Computed values

SevenNet-0 (machine-learned potential) run on Ag1 Au1 Sn1 (I4mm, No. 107) (remark: without LO-TO splitting) finished: maximum zone-center phonon frequency (no LO-TO splitting) = 121 cm-1
HSE run on Ga1 P1 Pt5 (P4/mmm, No. 123) (remark: without LO-TO splitting) finished: maximum zone-center phonon frequency (no LO-TO splitting) = 353 cm-1
PET-OMAD-S (machine-learned potential) run on C3 Hf1 Ti1 W1 (Imm2, No. 44) (remark: without LO-TO splitting) finished: maximum zone-center phonon frequency (no LO-TO splitting) = 683 cm-1
SevenNet-l3i5 (machine-learned potential) run on C1 Si1 Ti2 (P4/mmm, No. 123) (remark: without LO-TO splitting) finished: maximum zone-center phonon frequency (no LO-TO splitting) = 527 cm-1
GGA-PBEsol run on Cr4 Ta1 Ti1 (F4̄3m, No. 216), (110)-plane biaxial strain: +1% (remark: without LO-TO splitting) finished: maximum zone-center phonon frequency (no LO-TO splitting) = 420 cm-1
r²SCAN run on ordered Mg₀.₂₅Cd₀.₇₅S (P4̄3m, No. 215) (remark: without LO-TO splitting) finished: maximum zone-center phonon frequency (no LO-TO splitting) = 331 cm-1
HSE06+D3(BJ) run on Bi1 F5 N2 (Immm, No. 71) (remark: doubtful: the differences between the cells may be largely numerical noise or rounding; without LO-TO splitting) finished: maximum zone-center phonon frequency (no LO-TO splitting) = 2481 cm-1
r²SCAN run on Ag2 Cl6 Na1 Sc1 (R3̄, No. 148), uniaxial strain ε = +2% along [11̄00] (remark: without LO-TO splitting) finished: maximum zone-center phonon frequency (no LO-TO splitting) = 283 cm-1
DFT-LDA run on As1 Ga1 In2 Sb2 (I4̄m2, No. 119) (remark: without LO-TO splitting) finished: maximum zone-center phonon frequency (no LO-TO splitting) = 216 cm-1
GGA-PBEsol run on two-layer pseudowollastonite (CaSiO3) (C2/c), +1% biaxial strain in the (001) plane (remark: without LO-TO splitting) finished: maximum zone-center phonon frequency (no LO-TO splitting) = 1141 cm-1
GGA-PBEsol run on Au1 Cs1 Pb1 Te2 (Cmme, No. 67), at the lattice parameters of CsAuCdTe₂ (remark: without LO-TO splitting) finished: maximum zone-center phonon frequency (no LO-TO splitting) = 196 cm-1
r²SCAN run on PbBiVO5 (P-1) (remark: without LO-TO splitting) finished: maximum zone-center phonon frequency (no LO-TO splitting) = 864 cm-1
GGA-PBEsol run on Co1 Ni3 (R3̄m, No. 166), (0001)-plane biaxial strain: +0.8% (remark: without LO-TO splitting) finished: maximum zone-center phonon frequency (no LO-TO splitting) = 309 cm-1
HSE12 run on Ca2 Cd1 N1 Sb1 (P4/mmm, No. 123), at the lattice parameters of Ca₂ZnNSb (remark: without LO-TO splitting) finished: maximum zone-center phonon frequency (no LO-TO splitting) = 794 cm-1
GGA-PBEsol run on Ti5Ru (Cmmm) (remark: without LO-TO splitting) finished: maximum zone-center phonon frequency (no LO-TO splitting) = 270 cm-1
r²SCAN run on ordered Sn₀.₅Ge₃.₅C (I4̄m2, No. 119) (remark: without LO-TO splitting) finished: maximum zone-center phonon frequency (no LO-TO splitting) = 513 cm-1
GGA-PBEsol run on Mg4 S5 Sr1 (C2/m, No. 12) (remark: without LO-TO splitting) finished: maximum zone-center phonon frequency (no LO-TO splitting) = 318 cm-1
GGA-PBEsol run on Rb2Mg2SbBi (P4mm) (remark: without LO-TO splitting) finished: maximum zone-center phonon frequency (no LO-TO splitting) = 251 cm-1
r²SCAN run on ordered Cs₀.₅Rb₀.₅HTe (Pm, No. 6), at the lattice parameters of CsRbH₂Se₂ (remark: without LO-TO splitting) finished: maximum zone-center phonon frequency (no LO-TO splitting) = 2068 cm-1
DFT-LDA run on ordered In₀.₇₅Al₀.₂₅As₀.₇₅Sb₀.₂₅ (Pmm2, No. 25) (remark: without LO-TO splitting) finished: maximum zone-center phonon frequency (no LO-TO splitting) = 339 cm-1
GGA-PBEsol run on F6 Ni1 Rh1 (R3̄, No. 148), (0001)-plane biaxial strain: +2.4% (remark: without LO-TO splitting) finished: maximum zone-center phonon frequency (no LO-TO splitting) = 558 cm-1
GGA-PBEsol run on palladium diselenide (PdSe₂) (P2₁/c, No. 14), 1 GPa (remark: doubtful: the cell's symmetry or starting geometry may have kept it from a lower structure; without LO-TO splitting) finished: maximum zone-center phonon frequency (no LO-TO splitting) = 237 cm-1; vs expt.: PdSe2 (orthorhombic puckered pentagonal layered, Pbca) at ambient pressure: highest zone-centre phonon 271.5 cm⁻¹ (300 K, Raman)
r²SCAN run on Hf1 Zr2 (P6/mmm, No. 191) (remark: without LO-TO splitting) finished: maximum zone-center phonon frequency (no LO-TO splitting) = 160 cm-1
r²SCAN run on NaAlNH (P63mc) (remark: without LO-TO splitting) finished: maximum zone-center phonon frequency (no LO-TO splitting) = 1665 cm-1